Simulation summary

When Rb<sub>2</sub>LiBi (Cmcm) (under biaxial strain of +1% in the (001) plane) is calculated with DFT-PBEsol (remark: without LO-TO splitting), the highest phonon wavenumber at q = 0 (without LO–TO splitting) is 403 1/cm.
When La<sub>2</sub>Ag<sub>3</sub>NiAl<sub>2</sub> (P3m1) is calculated with DFT-PBEsol (remark: without LO-TO splitting), the highest phonon wavenumber at q = 0 (without LO–TO splitting) is 275 1/cm.
We ran DFT-PBEsol on KHg2BSe2S2 (Pmn21) (on the lattice of AgHg2BSe2S2) (remark: without LO-TO splitting) and found that its highest phonon wavenumber at q = 0 (without LO–TO splitting) is 698 1/cm.
When CdSnSb<sub>2</sub> (I-42d) (under biaxial strain of -1.2% in the (100) plane) is calculated with DFT-PBEsol (remark: without LO-TO splitting), the highest phonon wavenumber at q = 0 (without LO–TO splitting) is 180 1/cm.
We ran DFT-r2SCAN on CrFeCoGa (F-43m) (lattice fixed to that of CrFeCoSi) (remark: doubtful: the cells may be in different spin or electronic states, so their differences needn't come from the stated change; without LO-TO splitting) and found that its highest phonon wavenumber at q = 0 (without LO–TO splitting) is 338 1/cm.
When In<sub>7</sub>As<sub>2</sub>Sb<sub>5</sub> (R3m) (uniaxial [11-20] strain of +1.5%) is calculated with PET-MAD-S 1.6 (machine-learned potential) (remark: without LO-TO splitting), the highest phonon wavenumber at q = 0 (without LO–TO splitting) is 212 1/cm.
When Ti<sub>6</sub>Si<sub>2</sub>C (P-62m) is calculated with DFT-PBEsol (remark: without LO-TO splitting), the highest phonon wavenumber at q = 0 (without LO–TO splitting) is 552 1/cm.
We ran MEAM (force field) on PdCu<sub>4</sub> (I4/m) (uniaxial [001] strain of +1.5%) (remark: without LO-TO splitting) and found that its highest phonon wavenumber at q = 0 (without LO–TO splitting) is 210 1/cm.
We ran DFT-r2SCAN on NaAgCdGeSe<sub>4</sub> (I-4) (remark: without LO-TO splitting) and found that its highest phonon wavenumber at q = 0 (without LO–TO splitting) is 273 1/cm.
We ran DFT-HSE06 on MgRuGa (Pmmm) (+2.4% biaxial strain in the (100) plane) (remark: without LO-TO splitting) and found that its highest phonon wavenumber at q = 0 (without LO–TO splitting) is 291 1/cm.
We ran DFT-HSE06 on HfTiCu (P4/nmm) (remark: without LO-TO splitting) and found that its highest phonon wavenumber at q = 0 (without LO–TO splitting) is 306 1/cm.
We ran SevenNet-0 (machine-learned potential) on CaZnSi<sub>2</sub>N<sub>4</sub> (I-4) (remark: without LO-TO splitting) and found that its highest phonon wavenumber at q = 0 (without LO–TO splitting) is 841 1/cm.
We ran DFT-r2SCAN on HfPt<sub>2</sub>O<sub>6</sub> (P-31m) (remark: without LO-TO splitting) and found that its highest phonon wavenumber at q = 0 (without LO–TO splitting) is 759 1/cm.
When TiNb (Fd-3m) is calculated with DFT-PBEsol (remark: without LO-TO splitting), the highest phonon wavenumber at q = 0 (without LO–TO splitting) is 229 1/cm.
We ran MACE-MPA-0 (machine-learned potential) on chalcostibite CuSbS<sub>2</sub> (uniaxial [010] strain of -0.8%) (remark: without LO-TO splitting) and found that its highest phonon wavenumber at q = 0 (without LO–TO splitting) is 301 1/cm. Experimentally, CuSbS2 (chalcostibite, Pnma) has a highest zone-centre phonon of 335 cm⁻¹ (film, Raman).
When CsScO2 (P63/mmc) (on the lattice of CsLuO2) is calculated with MACE-MPA-0 (machine-learned potential) (remark: without LO-TO splitting), the highest phonon wavenumber at q = 0 (without LO–TO splitting) is 489 1/cm.